[r²SCAN+rVV10] NbSnPt2S8 [C2/m]: volume = 20.3 Å³ per atom
[r²SCAN+rVV10] trigonal Sn₄TiSSe₉ [#156]: volume = 25.3 Å³ per atom
[PBEsol] orthorhombic LuHfNi₂Ga₄ [#38]: volume = 15.3 Å³ per atom
[r2SCAN] U3O8 [Cmmm], +0.75% biaxial strain in the (010) plane: volume = 15.4 Å³ per atom [lab value: unstrained U3O8 (C222): volume = 15.08 Å³/atom (diffraction)]
[HSE06] tetragonal Ba₂OTe [#129], -3% biaxial strain parallel to (001): volume = 30.6 Å³ per atom [lab value: unstrained Ba2OTe (P4/nmm): volume = 31.49 Å³/atom (200 K, diffraction)]
[r2SCAN] orthorhombic NbCoGe [#62]: volume = 13.9 Å³ per atom
[PBEsol] tetragonal Be₂CuInTe₄ [#121]: volume = 25.7 Å³ per atom
[r2SCAN] Ba2Cu2BiSb [P-4m2]: volume = 30.1 Å³ per atom
[HSE06] orthorhombic Sc₄SnSe₃ [#65], -0.75% biaxial strain parallel to (010): volume = 21.2 Å³ per atom
[PBEsol] L10 FeNi [P4/mmm]: volume = 10.8 Å³ per atom [lab value: volume = 11.49 Å³/atom (diffraction)]
[PBEsol] monoclinic YCuSnS₃ [#11], +1.5% biaxial strain parallel to (001): volume = 21.1 Å³ per atom
[r²SCAN+SOC] Hf3Cu2AgS8 [R-3m]: volume = 20.1 Å³ per atom
[EAM (force field)] orthorhombic PtAgCuAl [#47] (remark: doubtful: it relaxed to a cell whose proportions differ from the given one's by over 8%): volume = 14.6 Å³ per atom
[r²SCAN+rVV10] cubic BaSrScTiO₆ [#216]: volume = 13.1 Å³ per atom
[r²SCAN-L] Ti3MoGa2 [Cmmm]: volume = 15.6 Å³ per atom
[MACE-MPA-0 (machine-learned potential)] NiIn [Cmmm], at 9 GPa: volume = 14.7 Å³ per atom